Computed values

TlMgKSiTe4 [I222], Te-site P, site fraction 1/16 / r²SCAN / calculated largest gap near EF 1.274 eV / calculated HOMO-LUMO gap 0.485 eV
Na2CaP2O7 [P-1], Sb substituting for P (site 2 of 2), 1 in 8 / AK13 / calculated largest gap near EF 4.611 eV / calculated HOMO-LUMO gap 4.611 eV
NiRbC2N2Br [I4/mmm] / LDA+U / calculated largest gap near EF 2.204 eV / calculated HOMO-LUMO gap 2.204 eV
LuLiC2O6 [R-3], Li-site Zn, site fraction 1/4 / DD-r2SCANH (remark: doubtful: the moment doesn't fit the electron count, so bands are partly filled on this k-mesh) / calculated largest gap near EF 7.492 eV / calculated HOMO-LUMO gap 0.000 eV / net spin magnetisation per cell 0.750 μB / highest spin moment of any atom 0.066 μB
Li2SO4 [Cmcm], neutral S-site vacancy, simulation box of 42 atoms / r2SCAN+rVV10 / calculated largest gap near EF 3.747 eV / calculated HOMO-LUMO gap 3.747 eV
GeSe2 [I-42d], Ge-site Pt, site fraction 1/16 / r2SCAN+D3(BJ)-ATM (remark: doubtful) / calculated largest gap near EF 0.485 eV; vs measured: undoped GeSe2 (amorphous): optical gap 2.2 eV (optical absorption)
Li3H3N2 [Pm], N-site S (4-fold site), site fraction 1/8 / HSE (remark: doubtful: a hybrid seldom loses a moment, so this one has probably kept a false state from its start) / calculated largest gap near EF 2.703 eV / calculated HOMO-LUMO gap 0.000 eV / net spin magnetisation per cell 0.000 μB / highest spin moment of any atom 0.000 μB
ScY3O6 [R-3] / DD-PBE0 / calculated largest gap near EF 7.021 eV / calculated HOMO-LUMO gap 7.021 eV
alpha-Si3N4 [P31c] / HSE / calculated largest gap near EF 6.141 eV / calculated HOMO-LUMO gap 6.141 eV; vs measured: optical gap 5.6 eV (powder, diffuse reflectance edge)
TiZr2S6, nanosheet / HSE / calculated largest gap near EF 1.619 eV / calculated HOMO-LUMO gap 1.619 eV
Ti2MgCaO6 [R3], Mg-site Ag, site fraction 1/4 / PBEsol+U / calculated largest gap near EF 2.995 eV / calculated HOMO-LUMO gap 0.000 eV
CaSr3O4 [Pm-3m], neutral O-site vacancy (next to 2 Ca and 4 Sr), simulation box of 32 atoms / r2SCAN+rVV10 / calculated largest gap near EF 2.753 eV / calculated HOMO-LUMO gap 0.511 eV
Bi2Ge3O9 [P63/m], Ta substituting for Ge, 1 in 6 / rVV10 / calculated largest gap near EF 2.625 eV / calculated HOMO-LUMO gap 0.000 eV
chalcopyrite CdGeP2 [I-42d] / r2SCANh / calculated largest gap near EF 1.843 eV / calculated HOMO-LUMO gap 1.843 eV; vs measured: band gap 1.72 eV
SnMgF6 [R-3], Sn-site Bi, site fraction 1/4 / DSH (remark: doubtful) / calculated largest gap near EF 4.870 eV
Li3Cs2I5 [C2/m] / HSE12 / calculated largest gap near EF 5.152 eV / calculated HOMO-LUMO gap 5.152 eV
In2AlP3 [C222], neutral P vacancy (next to 1 Al and 3 In), 24-atom cell / HSE (remark: doubtful) / calculated largest gap near EF 0.752 eV / net spin magnetisation per cell 0.255 μB / highest spin moment of any atom 0.029 μB
Al8As7Sb [Cm], neutral As-site vacancy (site 1 of 7), simulation box of 48 atoms / r²SCAN / calculated largest gap near EF 0.470 eV / calculated HOMO-LUMO gap 0.000 eV
sillimanite (Al2SiO5) [Pnma] / r2SCANh / calculated largest gap near EF 6.888 eV / calculated HOMO-LUMO gap 6.888 eV; vs measured: band gap 9.1 eV (single crystal, XPS valence edge plus core-level electron energy loss onset)
ZnHgMg2Te4 [P-4m2] / r2SCAN+D3(BJ)-ATM / calculated largest gap near EF 1.478 eV / calculated HOMO-LUMO gap 1.478 eV
thortveitite-type Lu2Si2O7, Si-site Sn, site fraction 1/6 / GGA-PBEsol / calculated largest gap near EF 4.090 eV / calculated HOMO-LUMO gap 4.090 eV; vs measured: undoped Lu2Si2O7 (C2/m): optical gap 7.15 eV (10 K, exciton peak in synchrotron VUV luminescence excitation)
fergusonite NbYO4 [C2/c], Nb-site La, site fraction 1/4 / GGA-PBEsol / calculated largest gap near EF 2.717 eV / calculated HOMO-LUMO gap 0.471 eV; vs measured: NbYO4 (C2/c): optical gap 4.4 eV (at an unstated temperature, from Tauc plots of transmittance, on a single crystal)
VNbO5 [Pnma], O-site S (site 4 of 4), site fraction 1/20 / GGA-PBEsol / calculated largest gap near EF 1.207 eV / calculated HOMO-LUMO gap 1.207 eV
ZnLaF5 [C2/c], neutral Zn-site vacancy, simulation box of 28 atoms / HSE / calculated largest gap near EF 6.648 eV / calculated HOMO-LUMO gap 1.459 eV / net spin magnetisation per cell 2 μB / highest spin moment of any atom 0.291 μB
BiSO [I4/mmm], neutral S-site vacancy, simulation box of 30 atoms / DD-RSH-CAM / calculated largest gap near EF 1.379 eV / calculated HOMO-LUMO gap 1.379 eV
Al5InAs5Sb [Cm], neutral As-site vacancy (site 1 of 5), simulation box of 36 atoms / HLE17 / calculated largest gap near EF 0.433 eV / calculated HOMO-LUMO gap 0.000 eV
pyrite-type SnO2 [Pa-3], Sn-site Lu, site fraction 1/8 / HSE / calculated largest gap near EF 2.656 eV / calculated HOMO-LUMO gap 0.000 eV / net spin magnetisation per cell 1 μB / highest spin moment of any atom 0.100 μB; vs measured: undoped SnO2 (P42/mnm): band gap 3.6 eV (0 K)
ε-InSe [P-6m2], Te substituting for Se (site 1 of 2), 1 in 16 / PBE0 / calculated largest gap near EF 1.779 eV / calculated HOMO-LUMO gap 1.779 eV; vs measured: undoped InSe (P-6m2): band gap 1.31 eV (4 K, near-band-edge photoluminescence peak)
AlGaAs2 [P1] / r²SCAN / calculated largest gap near EF 1.476 eV / calculated HOMO-LUMO gap 1.476 eV
Ga2TeSe, neutral Ga-on-Te antisite defect in a sheet, simulation box of 32 atoms / HISS / calculated largest gap near EF 0.776 eV / calculated HOMO-LUMO gap 0.676 eV / net spin magnetisation per cell 1 μB / highest spin moment of any atom 0.141 μB
SnHf3O8 [C2/m], neutral Hf-site vacancy (site 1 of 2), simulation box of 36 atoms / r²SCAN / calculated largest gap near EF 2.749 eV / calculated HOMO-LUMO gap 0.488 eV
ZnGaInO4 [R3m], Zn-site Sc, site fraction 1/4 / revTPSS / calculated largest gap near EF 1.462 eV / calculated HOMO-LUMO gap 0.000 eV; vs measured: undoped ZnGaInO4 (R-3m): band gap 3.5 eV (single crystal)